Calculated properties

Calculations on Ca$_{3}$Al$_{2}$TiSi$_{3}$O$_{13}$F$_{2}$ (space group P-1) with r²SCAN shifted to the HSE06 gap yield a refractive index at 44° from [001] at a wavelength of 589 nm of 1.74, an index of refraction at 589 nm along a principal axis tilted 43° from a of 1.76 and a RI at 589 nm (vibration direction 4° from b) of 1.81. Calculations on Sc$_{2}$VRu$_{5}$Si$_{2}$ (space group P4/mbm) with r2SCAN yield a ρλ figure of merit along the worst transport axis of 45.0 ×10⁻¹⁶ Ω m². Calculations on LaLuS$_{3}$ (space group Cmcm) with r2SCAN yield an electron effective mass for density of states calculations of 0.56 m₀, an effective density of states in the conduction band at room temperature of 1.1e+19 per cm³, an energy separation between the two lowest conduction bands of 0.73 eV, a valence-band hole effective mass of 0.65 m₀, a density of states effective mass of holes of 0.76 m₀ and a N$_{v}$ at room temperature of 1.6e+19 per cm³. Calculations on stannic sulfide (space group P6$_{3}$/mmc) with r²SCAN+rVV10 yield an energy above the hull (EAH) of 26 meV per atom, a cohesive energy of the solid of 3.70 eV per atom, a mass density of 3.92 g cm⁻³ and a spin-orbit-corrected formation energy per atom of -0.490 eV per atom. Measurements on SnS2 (P-3m1) find a cohesive energy of 3.49 eV per atom (heats of formation), a density of 4.5 g/cm³ (288 to 298 K) and a formation enthalpy of -150 kJ/mol (298 K, thermochemical tables). Calculations on Ba$_{4}$As$_{2}$ICl (space group P2/m) with r²SCAN+rVV10 yield a hole effective mass along [010] of 1.2 m₀, a hole effective mass m$_{h}$* at 9° to the [101] axis of 9.7 m₀ and a hole effective mass m$_{h}$* at 8° to the [10−1] axis of 38 m₀. Calculations on Mn$_{4}$(C$_{2}$O$_{4}$)(PO$_{4}$)$_{2}$·2H$_{2}$O (space group P2$_{1}$/c) with HSE06 yield a calculated E$_{g}$^dir of 3.71 eV. Calculations on AgPdSn$_{2}$F$_{11}$ (space group C2/m) with r2SCAN yield an effective mass of electrons of 7.50 m₀. Calculations on B2 TiCo (space group Pm-3m) with r2SCAN yield an ε$_{1}$ at 633 nm of 14 and an imaginary permittivity ε″ at 633 nm of 18. With r2SCAN, we obtain for Rb3IF8 (space group P63mc) a minimum iodine–fluorine bond distance d$_{min}$ of 2.01 Å and a minimum rubidium–fluorine bond distance d$_{min}$ of 2.79 Å. Calculations on Ir$_{2}$SnGe (space group Pmmn) with r2SCAN yield a lightness in the CIE L*a*b* color space of 77, an a* of -1, a CIELAB b* of 4 and a CIELAB chroma C* of 4. Calculations on K$_{3}$Co$_{2}$H$_{9}$ (space group P6$_{3}$/mmc) with r2SCAN yield a volume of 13.1 Å³ per atom. Calculations on Tl2TaCl6 (space group C2/m) with r²SCAN+rVV10 yield an electron m* at 3° relative to the a axis of 1.4 m₀, an electron effective mass m$_{e}$* along the b direction of 3.6 m₀ and an effective electron mass at 3° to the ab-plane normal of 8.2 m₀. Calculations on CoIr$_{7}$ (space group Fm-3m) with r2SCAN yield a density of states at the Fermi level of 0.76 per eV per atom. With r2SCAN, we obtain for RbLiBeCl4 (space group P21/m) an average Rb Bader charge of 0.89 e, an average Li Bader charge of 0.92 e, an average Be Bader charge of 1.72 e and an average Cl Bader charge of -0.88 e. Calculations on AuZnIn$_{4}$ (space group P4/mmm) with r2SCAN yield a N_5d(E$_{F}$) of Au in states/(eV·Au atom) of 0.082, a N_3d(E$_{F}$) of Zn in states/(eV·Zn atom) of 0.012, a N_5s(E$_{F}$) of In in states/(eV·In atom) of 0.12 and a N_5p(E$_{F}$) of In in states/(eV·In atom) of 0.34. Calculations on Pt$_{2}$TiAl (space group I4/mmm) with r2SCAN yield an ε$_{1}$ at 633 nm of 5.3 and an imaginary permittivity ε″ at 633 nm of 18. Calculations on Fe$_{2}$WGa (space group Fm-3m) with r2SCAN yield a N_3d(E$_{F}$) of Fe in states/(eV·Fe atom) of 0.47, a N_5d(E$_{F}$) of W in states/(eV·W atom) of 0.41, a N_4s(E$_{F}$) of Ga in states/(eV·Ga atom) of 0.011 and a N_4p(E$_{F}$) of Ga in states/(eV·Ga atom) of 0.13. With r2SCAN, we obtain for BaCu$_{3}$Si (space group P4/nmm) a hyperbolic bandwidth of 0.00 eV and an avg. Im ε$_{inter}$ for λ from 800 to 2500 nm of 16. With r2SCAN, we obtain for YZr$_{2}$Ti$_{2}$ (space group P4/mbm) a V$_{zz}$(Y) of 7.67 ×10²¹ V/m², a η$_{Q}$(Y) of 0.00, a V$_{zz}$(Zr) of -5.97 ×10²¹ V/m², a η$_{Q}$(Zr) of 0.01, a magnitude of the Zr quadrupole coupling constant of 25.4 MHz and a highest zero-field quadrupole resonance frequency of the Zr nuclei of 7.63 MHz. Calculations on La$_{2}$Pd$_{3}$AgSb$_{4}$ (space group P-4m2) with r2SCAN yield an interband ε$_{2}$ at 0.5 eV of 61, an interband ε$_{2}$ at 0.75 eV of 35, an interband ε$_{2}$ at 1 eV of 23, an interband ε$_{2}$ at 1.25 eV of 16, an interband ε$_{2}$ at 1.5 eV of 15 and an interband ε$_{2}$ at 2 eV of 19. With r2SCAN, we obtain for Cr2AlSi3 (space group P4mm) a Curie temperature T$_{C}$ of 181 K, a T$_{ord}$ (mean field) of 307 K, a Curie–Weiss θ of 295 K and a bandwidth of spin-wave excitations of 405 meV. With r2SCAN, we obtain for Mg$_{3}$Ru (space group Pmmn) a bulk modulus K of 80 GPa. Calculations on SrSc$_{2}$F$_{8}$ (space group C2/m) with HSE06 yield a calculated band-gap energy of 8.10 eV. With r²SCAN+rVV10, we obtain for BaAu$_{2}$Se$_{2}$ (space group I4$_{1}$/amd) an effective mass of electrons of 0.38 m₀.